Computed values

monoclinic NaCaBe$_2$(BO$_3$)$_2$F in Cc, No. 9
functional: HSE
theoretical band gap: 7.02 eV

cubic Nb$_3$Al$_2$N in P4$_1$32, No. 213
functional: r²SCAN
theoretical band gap: 0.00 eV
lab value: band gap = 0 eV (a metal, no gap)

palmierite-type Ba3Nb2O8 in R-3m
functional: HSE
theoretical band gap: 6.14 eV

rhombohedral CdZnTeSe in R3m, No. 160
functional: DD-r2SCANH with spin-orbit coupling
theoretical band gap: 1.69 eV

La3YS6 in R-3
functional: r2SCAN+rVV10
theoretical band gap: 3.08 eV

Be2SnGeAs4 in I-4
functional: HSE
theoretical band gap: 1.30 eV

monoclinic CaMgF$_4$ in C2/c, No. 15
functional: HSE
theoretical band gap: 9.29 eV

tetragonal HoTiSi in P4/nmm, No. 129
functional: r²SCAN
remark: 4f levels left out
theoretical band gap: 0.00 eV

trigonal Sr$_5$Ta$_4$O$_{15}$ in P$\bar{3}$m1, No. 164
functional: HSE
theoretical band gap: 4.57 eV
lab value: band gap = 4.75 eV (hexagonal, powder)

trigonal InSiS$_3$ in P$\bar{3}$1m, No. 162
functional: HSE
theoretical band gap: 2.56 eV

rock-salt PbSe in Fm-3m
functional: HSE
theoretical band gap: 0.78 eV
lab value: band gap = 0.27 eV (powder, diffuse reflectance)

K4Fe2O5 in P21/c
functional: HSE
theoretical band gap: 4.20 eV